According to r²SCAN, Zr2Ag3 (P4/nmm) has a bulk elastic modulus of 119 GPa. At the r2SCAN+U level, Cu11Ta6O26 (#2) shows a bulk elastic modulus of 85 GPa. According to r²SCAN, ZrIrSn (#189) has a bulk elastic modulus of 172 GPa. At the r2SCAN+U level, delafossite CuAlO2 (#166) shows a bulk elastic modulus of 185 GPa. Experimentally, it has a bulk modulus of 200 GPa (high-pressure X-ray diffraction). According to r2SCAN+D4, Au2Sb3 (#166) has a bulk elastic modulus of 75 GPa. According to r²SCAN, HfIr2Zn (#225) has a bulk elastic modulus of 231 GPa. At the r²SCAN level, Th3In (#221) shows a bulk elastic modulus of 66 GPa. According to r²SCAN, Y3PdAl3Ge2 (#189) has a bulk elastic modulus of 94 GPa.